crystal & space group & system & functional & remark & result & experiment \\
\hline
trigonal NbW$_2$Mo$_2$C$_5$ & P3m1 & neutral W$_{\mathrm{Nb}}$, cell size N$_{atoms}$ = 40 & DFT (PBEsol) & - & density of states within about 0.4 eV of the Fermi energy 0.298 states/eV per atom & - \\
β-InSe & P6$_3$/mmc & two-dimensional crystal, N = 2 layers & r²SCAN+rVV10 & - & E$_{vac}$ − E$_{CBM}$ 4.43 eV & InSe (layered, R3m): electron affinity 4.45 eV (few layers) \\
monoclinic WP$_2$ & C2/m & neutral V$_{\mathrm{P}}$ (8-fold site), supercell of 36 atoms, under phosphorus-rich conditions & PET-OMat-S (machine-learned potential) & - & defect formation energy 1.78 eV & - \\
Cr$_2$I$_3$Br$_3$ & - & two-dimensional crystal & HSE06 hybrid DFT & - & computed band-gap energy 2.31 eV & - \\
beta-LiAl & - & - & DFT (PBE) & - & a 6.354 Å & a = 6.36 Å (B32 (NaTl type)) \\
monoclinic Cs$_2$O$_6$BrCl & Cm & (010) slab, film 6.4 angstroms in thickness & HSE06@PBE & - & computed band-gap energy 5.94 eV & - \\
PtSSe & P3m1 & N substituting for S (site 4 of 4), 25% N & rev-vdW-DF2 & - & a 3.623 Å; c 19.14 Å; average distance from the dopant site to its 3 nearest neighbors 2.252 Å; relative change in volume per atom -6.021 % & - \\
trigonal Ti$_2$HfCN$_2$ & P3m1 & neutral V$_{\mathrm{Ti}}$ (next to 6 N), (0001) biaxial strain ε = +2.4%, 24-atom cell, relative to the pure elements & DFT (PBEsol) & - & defect formation energy 4.28 eV & - \\
tetragonal LaFeSi & P4/nmm & Cr$_{\mathrm{Fe}}$, substitution level 1/8 & DFT (PBEsol) & - & energy of substitution 1.04 eV & - \\
hexagonal AlI$_3$O$_9$ & P6$_3$ & - & PBEsol+D3(BJ) & doubtful: it includes the strain energy of another functional's geometry & formation enthalpy -0.90 eV atom⁻¹ & - \\
Mo$_3$TeSe$_5$ & - & two-dimensional crystal & WC & doubtful & E$_{vac}$ − E$_{VBM}$ 5.11 eV & - \\
FeB-type LaSi & - & (010) slab, film 5.9 angstroms in thickness & r2SCAN meta-GGA & - & WF 3.00 eV & - \\